First-principles data

When AlGaAsP (space group Pmm2, orthorhombic) is calculated with DFT (PBE), the theoretical band gap Eg is 1.49 eV.
When LuSbAs (space group C2, monoclinic) ([010] axis strained uniaxially by -1.5%) is calculated with RPBE, the theoretical band gap Eg is 0.00 eV.
We ran HSEsol on an isolated sheet of Sn2Ge2SSe3 and found that its theoretical band gap Eg is 1.32 eV.
We ran optB88-vdW on 1T-TaSe2 and found that its theoretical band gap Eg is 0.00 eV. In experiments on TaSe2 (P63/mmc), the band gap is 0 eV (a metal, no gap).
We ran GW (G₀W₀@PBE) on PbBr2 (space group Cmce, orthorhombic) ((001) in-plane biaxial strain of +1%, no out-of-plane cell relaxation) and found that its theoretical band gap Eg is 3.73 eV. In the lab, unstrained PbBr2 (Pnma) shows a band gap of 4.1 eV (8 K, two-photon excitation spectroscopy).
When In2AlP3 (space group P3m1) (on the lattice of In2AlAs3) is calculated with GW (G₀W₀@PBE), the theoretical band gap Eg is 1.06 eV.
When Cr3GaP (space group Pm-3m, cubic) is calculated with HSE06 hybrid DFT, the theoretical band gap Eg is 0.00 eV.
We ran GW (G₀W₀@PBE) on GaAlN2 (space group P3m1, trigonal) ((11-20) plane strained biaxially by -2.4%) and found that its theoretical band gap Eg is 4.09 eV.
When WSTe (space group P-3m1, trigonal) ((0001) plane strained biaxially by -1.5%) is calculated with PBE0, the theoretical band gap Eg is 1.32 eV.
We ran HSE06@PBE on MgZnO2 (space group P3m1, trigonal) and found that its theoretical band gap Eg is 3.59 eV. In experiments on Mg0.5Zn0.5O (alloy), the band gap is 4.5 eV (film).
We ran HSE06@PBE on SnO (space group Pmn21, orthorhombic) and found that its theoretical band gap Eg is 2.20 eV. When SnO (P4/nmm) is measured, the band gap is 0.7 eV (indirect, optical absorption).
We ran PBE0@PBE on SrBaHf2O6 (space group P4/mmm, tetragonal) ((110) plane strained biaxially by +1.6%) and found that its theoretical band gap Eg is 5.91 eV.
When CoPtAl5 (space group Cm, monoclinic) (cell parameters taken from CoNiAl5) is calculated with DFT (PBE), the theoretical band gap Eg is 0.00 eV.
When SiC (space group Pmm2, orthorhombic) ((010) in-plane biaxial strain of +2.4%, no out-of-plane cell relaxation) is calculated with DFT (PBE), the theoretical band gap Eg is 0.00 eV. As measured, unstrained SiC (α, P63mc) has a band gap of 3.0 eV (300 K).
We ran DFT (PBE) on Ru3Ni (space group P-6m2, hexagonal) ((0001) plane strained biaxially by +1%) and found that its theoretical band gap Eg is 0.00 eV.
We ran HSE06@PBE on MgZn3O4 (space group P3m1, trigonal) ((0001) plane strained biaxially by +0.5%) and found that its theoretical band gap Eg is 2.99 eV. Measurements on Mg0.25Zn0.75O (alloy, wurtzite, P63mc) find a band gap of 3.8 eV (film, 300 K, optical absorption).
When hexagonal La2O3 (space group P-3m1) (+1% biaxial strain in the (0001) plane, other dimensions held) is calculated with HSE06 hybrid DFT, the theoretical band gap Eg is 5.19 eV. Experimentally, unstrained La2O3 (P-3m1) has a band gap of 5.4 eV (single crystal, optical absorption edge).
We ran r2SCAN meta-GGA on Ba2GaPO6 (space group Pmm2, orthorhombic) and found that its theoretical band gap Eg is 0.86 eV.
When HfZrO4 (space group P21, monoclinic) is calculated with DFT (PBE), the theoretical band gap Eg is 3.69 eV.
We ran rev-vdW-DF2 on PbO (space group Pmn21) (+1.5% biaxial strain in the (010) plane, other dimensions held) and found that its theoretical band gap Eg is 1.75 eV. Experiment gives unstrained PbO (phase not stated) a band gap of 2.8 eV.
When Pb2SSe (space group R-3m) is calculated with GW (G₀W₀@PBEsol), the theoretical band gap Eg is 0.62 eV. Experimentally, PbS0.5Se0.5 (alloy, Fm-3m) has a band gap of 0.33 eV (300 K).
When Zn2SSe (space group P3m1, trigonal) ((0001) plane strained biaxially by +1.5%) is calculated with revPBE+D3, the theoretical band gap Eg is 1.70 eV.
When C14 Laves phase TiFe2 (uniaxial ε_[0001] = +3.6%, ε⊥ = 0) is calculated with DFT (PBEsol) (remark: doubtful), the theoretical band gap Eg is 0.00 eV.
We ran SCAN on cubic SrSnO3 (uniaxial ε_[001] = +2%, ε⊥ = 0) and found that its theoretical band gap Eg is 1.39 eV. In the lab, unstrained SrSnO3 (Pnma) shows a band gap of 4.0 eV (approximate value).
We ran rev-vdW-DF2 on WMoS3Se (space group P3m1, trigonal) ((0001) plane strained biaxially by -1%) and found that its theoretical band gap Eg is 0.79 eV.
We ran HSE06@PBE on Mg2GeSiO6 (space group R3, rhombohedral) (ordering with R3 symmetry, 12% of pairs unlike) and found that its theoretical band gap Eg is 4.02 eV.
We ran SCAN on beta-MnO2 and found that its theoretical band gap Eg is 0.47 eV. As measured, it has a band gap of 0.25 eV (pyrolusite).
We ran HSEsol on Hf2GeSiO8 (space group I-4) and found that its theoretical band gap Eg is 6.41 eV.
When SnSi3CGe3 (space group Pm, monoclinic) ((001) plane strained biaxially by +2%) is calculated with optB88-vdW, the theoretical band gap Eg is 0.00 eV.
When TiO2 (space group Fd-3m, cubic) ((110) plane strained biaxially by -2.25%) is calculated with PBE0, the theoretical band gap Eg is 5.70 eV. Experimentally, unstrained TiO2 (anatase, I41/amd) has a band gap of 3.2 eV.
When SnSiO4 (space group Cmmm, orthorhombic) (cell parameters taken from GeSiO4) is calculated with GW (G₀W₀@LDA), the theoretical band gap Eg is 6.57 eV.
When gamma-HMnO2 (space group P21/c, monoclinic) is calculated with HSE06 hybrid DFT, the theoretical band gap Eg is 3.15 eV.